Calculated properties

Formula & Space group & Case & experiment & Theory & Remark & Result \\
\hline
WMo$_2$Se$_2$Te$_4$ & P3m1 & - & - & vdW-DF-cx & - & cell volume per atom 24.3 Å^3/atom \\
Nb2Co8NiTa & P3m1 & - & - & DFT-r2SCAN & doubtful: it includes the strain energy of another functional's geometry & ΔE$_f$ -0.04 eV per atom \\
CoRh & Pnma & - & - & DFT-PBEsol & without LO-TO splitting & highest phonon wavenumber at q = 0 (without LO–TO splitting) 271 cm-1 \\
C$_{28}$H$_{30}$O$_2$S$_2$ & P$\bar{1}$ & at 4 GPa & - & rVV10 & doubtful: the cell isn't fully relaxed; without LO-TO splitting & highest phonon wavenumber at q = 0 (without LO–TO splitting) 3161 cm-1 \\
ZrTa$_2$WC$_4$ & C2/m & - & - & SOGGA11 & - & cell volume per atom 11.5 Å^3/atom \\
InGa$_4$AlN$_6$ & P3 & - & - & PET-OMAD-S (machine-learned potential) & - & C$_{44}$ 79.19 GPa; ν$_H$ 0.273; empirical-model Hv 13.91 GPa; isotropic aggregate V$_P$ 7.073 km/s; transverse sound velocity v$_t$ of the polycrystalline aggregate 3.950 km/s; θ$_D$^el 574.6 K \\
Ti$_2$Ni$_4$CdGa & P4/mmm & - & - & DFT-PBEsol & - & D(E) averaged from about 0.2 eV below to about 0.2 eV above E$_F$ 1.011 states/eV per atom; Voigt–Reuss–Hill shear modulus 40.23 GPa; modulus of elasticity (Hill average) 111.6 GPa; C$_{11}$ 242.8 GPa; C$_{12}$ 111.4 GPa; C$_{13}$ 153.6 GPa \\
BaSrZn$_6$In & P$\bar{3}$m1 & 100% unlike-species pairs, P$\bar{3}$m1 ordering & - & DFT-PBEsol & - & D(E) averaged from about 0.4 eV below to about 0.4 eV above E$_F$ 0.476 states/eV per atom; Voigt–Reuss–Hill shear modulus 13.10 GPa; modulus of elasticity (Hill average) 36.05 GPa; highest Gamma-point phonon wavenumber of the calculated cell 166.9 cm-1; ΔE relative to the P3m1 configuration 0.796 meV per atom; ν$_H$ 0.376 \\
Mg3ZnSe2Te2 & Pmm2 & - & - & DFT-r2SCAN & - & θ$_D$^el 227.8 K \\
Ca$_2$In & Pnma & (001) in-plane biaxial strain of +1% & - & DFT-r2SCAN & - & longest Ca–X distance (X = first-shell neighbor) 4.090 Å; relative change in the (001) interplanar spacing -0.553 % \\
lithium metaaluminate & R3m & - & LiAlO2 (P41212): volume 10.52 Å³/atom (diffraction) & vdW-DF2 & - & cell volume per atom 10.6 Å^3/atom \\
CuNbO$_3$ & P2$_1$/c & - & - & DFT-r2SCAN & - & median optical transition energy 3.352 eV \\